DFT results

Q: What does PBEsol give for NbAs2 in C2/m, No. 12 (under biaxial strain of +1.5% in the (001) plane, other dimensions fixed) (remark: without LO-TO splitting)?
A: The maximum zone-center phonon frequency (no LO-TO splitting) is 280 cm⁻¹.
As measured, unstrained NbAs2 (monoclinic, C2/m) has a highest zone-centre phonon of 300 cm⁻¹ (single crystal, 10 K, polarized Raman scattering).

Task: estimate the r2SCAN result for NbNi2Ga in P4/mmm, No. 123.
Answer: density of states within about 0.2 eV of the Fermi energy 0.651 states/eV per atom, mean Fermi velocity ⟨v_F⟩ 4.693 10⁵ m/s, direction-averaged Drude plasma frequency 6.112 eV, unscreened plasma energy in the basal plane 6.490 eV, unscreened plasma frequency along c 5.276 eV and direction-averaged resistivity scaling figure of merit (ρ_0λ) 7.542 10⁻¹⁶ Ω m²